Computed values

We ran r²SCAN+U on MgWO4 (C2/m) and found that its volume is 13 Å^3/atom. Experimentally, MgWO4 (P2/c) has a volume of 11.00 Å³/atom (diffraction).
We ran r²SCAN on the (01-16) surface of Sc7B8O3 (P-3m1) and found that its vacuum work function is 3.2 eV.
When BaAl4GeTe8 (C2) is calculated with r²SCAN, the bulk modulus K is 17 GPa.
We ran r²SCANh on zircon-type TaBO4 and found that its low-frequency dielectric constant is 14.
When CsCl-type CuBe is calculated with r²SCAN+rVV10, the calculated band gap Eg is 0.0 eV.
We ran r²SCAN on the (10-11) surface of BaSr2SbN (P63/mmc) and found that its E_surf is 0.7 J/m2.
When Li2PdH3 (Immm) is calculated with r²SCAN, the bulk modulus K is 53 GPa.
When Hg2Zn3S5 (C2) is calculated with r²SCANh, the ε∞ is 6.17, the minimum optical phonon frequency at q = 0 is 41 cm-1 and the highest Γ-point phonon frequency including LO–TO splitting is 333 cm-1.